Simulation summary

| Formula | Space group | Case | Method | Remark | Result | experimental value |
|---|---|---|---|---|---|---|
| Al2NP | P3m1 | +0.5% biaxial strain in the (0001) plane | DFT (PBEsol) | - | lattice constant a 3.474 Å; lattice constant c 5.760 Å; density 2.729 g/cm³; mean distance to the nearest neighbour 2.028 Å; shortest distance from N to its first shell of neighbours 1.898 Å; longest distance from N to its first shell of neighbours 2.060 Å | - |
| Ge2Sn2S3Se | Pm | at 4 GPa | DFT (PBEsol) | - | lattice constant a 6.684 Å; lattice constant b 3.866 Å; lattice constant c 6.809 Å; density 5.577 g/cm³; mean distance to the nearest neighbour 2.653 Å; shortest distance from S to its first shell of neighbours 2.541 Å | - |
| 4H-silicon carbide | - | +3% biaxial strain in the (0001) plane | DFT (PBEsol) | - | lattice constant a 3.172 Å; lattice constant c 10.02 Å; density 3.050 g/cm³; mean distance to the nearest neighbour 1.899 Å; shortest distance from Si to its first shell of neighbours 1.895 Å; longest distance from Si to its first shell of neighbours 1.931 Å | unstrained SiC (4H, P63mc): a = 3.073, c = 10.05 Å; unstrained SiC (mixed 4H and 6H, P63mc): density 3.21 g/cm³ (ceramic, sintered with 1.5 wt% C added, about 0.6 wt% O in powder) |
| monoclinic ordered GaAs0.75P0.25 | Cm | -2% biaxial strain in the (001) plane | DFT (PBEsol) | - | lattice constant a 14.41 Å; lattice constant b 3.874 Å; lattice constant c 6.869 Å; density 5.182 g/cm³; mean distance to the nearest neighbour 2.384 Å; shortest distance from Ga to its first shell of neighbours 2.355 Å | - |
| trigonal AlGaNAs | P3m1 | - | DFT (PBE) | - | lattice constant a 3.605 Å; lattice constant c 12.02 Å; density 4.558 g/cm³; mean distance to the nearest neighbour 2.115 Å | - |
| rhombohedral Al4CuNi3 | R-3m | -2% biaxial strain in the (0001) plane | DFT (PBEsol) | - | lattice constant a 3.995 Å; lattice constant c 20.20 Å; density 6.201 g/cm³; mean distance to the nearest neighbour 2.445 Å; shortest distance from Cu to its first shell of neighbours 2.469 Å; longest distance from Cu to its first shell of neighbours 2.559 Å | - |
| monoclinic CrDySmSi2 | C2/m | - | DFT (PBE) | - | lattice constant a 10.95 Å; lattice constant b 4.217 Å; lattice constant c 10.24 Å; β of the conventional cell 119.1 ° | - |
| C49 zirconium disilicide | - | - | DFT (r2SCAN) | - | lattice constant a 3.688 Å; lattice constant b 14.86 Å; lattice constant c 3.666 Å; density 4.870 g/cm³; mean distance to the nearest neighbour 2.571 Å | a = 3.706, b = 14.735, c = 3.672 Å (diffraction, on the paper's own axes), density 4.9 g/cm³ (300 K) |
| tetragonal VTiO4 | I-4m2 | -1% biaxial strain in the (110) plane | DFT (PBE) | - | lattice constant a 3.773 Å; lattice constant c 9.481 Å; density 4.008 g/cm³; mean distance to the nearest neighbour 1.926 Å; shortest distance from Ti to its first shell of neighbours 1.933 Å; longest distance from Ti to its first shell of neighbours 2.018 Å | - |
| trigonal GeSiCSn | P3m1 | -0.8% uniaxial strain along [11-20] | DFT (PBE) | - | lattice constant a 3.749 Å; lattice constant c 6.248 Å; density 5.080 g/cm³; mean distance to the nearest neighbour 2.117 Å; shortest distance from C to its first shell of neighbours 1.919 Å; longest distance from C to its first shell of neighbours 1.919 Å | - |
| orthorhombic SnGeSi2O8 | Pmmm | - | DFT (PBEsol) | - | lattice constant a 2.870 Å; lattice constant b 6.191 Å; lattice constant c 6.297 Å; density 5.573 g/cm³; mean distance to the nearest neighbour 1.826 Å | - |
| FeAl | Pm-3m | - | DFT (PBE) | - | lattice constant a 2.883 Å; density 5.741 g/cm³; mean distance to the nearest neighbour 2.497 Å; shortest distance from Fe to its first shell of neighbours 2.497 Å; longest distance from Fe to its first shell of neighbours 2.497 Å | a = 2.91 Å (B2), density 5.56 g/cm³ |
| orthorhombic SnFeDy | Pnma | - | DFT (PBE) | - | lattice constant a 7.346 Å; lattice constant b 4.590 Å; lattice constant c 7.571 Å | - |
| cubic ordered Mg0.75Cd0.25O | Pm-3m | at 3 GPa | DFT (PBEsol) | - | lattice constant a 4.368 Å; density 4.967 g/cm³; mean distance to the nearest neighbour 2.184 Å; shortest distance from Mg to its first shell of neighbours 2.184 Å; longest distance from Mg to its first shell of neighbours 2.184 Å; change in volume -1.845 % | - |
| trigonal Ge2Si | P3m1 | - | DFT (r2SCAN) | - | lattice constant a 3.951 Å; lattice constant c 9.674 Å; density 4.402 g/cm³; mean distance to the nearest neighbour 2.408 Å | - |
| S | P3121 | - | DFT (PBE) | doubtful | lattice constant a 5.171 Å | - |
| hexagonal Fe2AsBr | P-6m2 | at 15 GPa | DFT (PBEsol) | - | lattice constant a 3.424 Å; lattice constant c 5.352 Å; density 8.143 g/cm³; mean distance to the nearest neighbour 2.349 Å; shortest distance from Br to its first shell of neighbours 2.473 Å; longest distance from Br to its first shell of neighbours 2.473 Å | - |
| trigonal ordered Sn0.5Ge0.5 | P3m1 | - | DFT (PBEsol) | - | lattice constant a 4.310 Å; lattice constant c 14.23 Å; density 5.552 g/cm³; mean distance to the nearest neighbour 2.609 Å | - |
| monoclinic Zr2HfO6 | C2 | -1% uniaxial strain along [001] | DFT (PBE) | - | lattice constant a 10.80 Å; lattice constant b 6.237 Å; lattice constant c 6.753 Å; density 3.337 g/cm³; mean distance to the nearest neighbour 1.960 Å; shortest distance from O to its first shell of neighbours 1.959 Å | - |
| Sn2ZrHfSe8 | - | freestanding sheet, -1.2% uniaxial strain in its plane, at right angles to a shortest lattice vector | DFT (PBEsol) | - | lattice constant a 7.494 Å; lattice constant b 13.10 Å; mean distance to the nearest neighbour 2.675 Å; height between the outermost atoms 3.191 Å; shortest distance from Se to its first shell of neighbours 2.659 Å; longest distance from Se to its first shell of neighbours 2.754 Å | - |
| 2H-tin disulfide | - | -1% uniaxial strain along [11-20] | PBE+D3(BJ) | - | lattice constant a 3.668 Å; lattice constant c 5.818 Å; density 4.505 g/cm³; mean distance to the nearest neighbour 2.577 Å; shortest distance from Sn to its first shell of neighbours 2.577 Å; longest distance from Sn to its first shell of neighbours 2.590 Å | unstrained SnS2 (1T layered, P-3m1): a = 3.65, c = 5.9 Å; unstrained SnS2 (P-3m1): density 4.5 g/cm³ (288 to 298 K) |
| monoclinic NbW2HfO8 | P2/m | - | DFT (PBEsol) | - | lattice constant a 4.919 Å; lattice constant b 2.881 Å; lattice constant c 9.832 Å; density 9.144 g/cm³; mean distance to the nearest neighbour 1.993 Å; β of the conventional cell 90.90 ° | - |
| triclinic Hg4S2SeTe | P1 | Cm order with 46% unlike pairs | DFT (PBEsol) | - | lattice constant a 4.314 Å; lattice constant b 7.478 Å; lattice constant c 7.502 Å; density 7.802 g/cm³; mean distance to the nearest neighbour 2.593 Å | - |
| delta-TiH2 | Fm-3m | - | DFT (r2SCAN) | - | lattice constant a 4.409 Å; density 3.865 g/cm³; mean distance to the nearest neighbour 1.909 Å; shortest distance from Ti to its first shell of neighbours 1.909 Å; longest distance from Ti to its first shell of neighbours 1.909 Å | a = 4.43 Å (δ hydride, face-centered cubic, stoichiometry close to TiH2), density 3.75 g/cm³ (fcc) |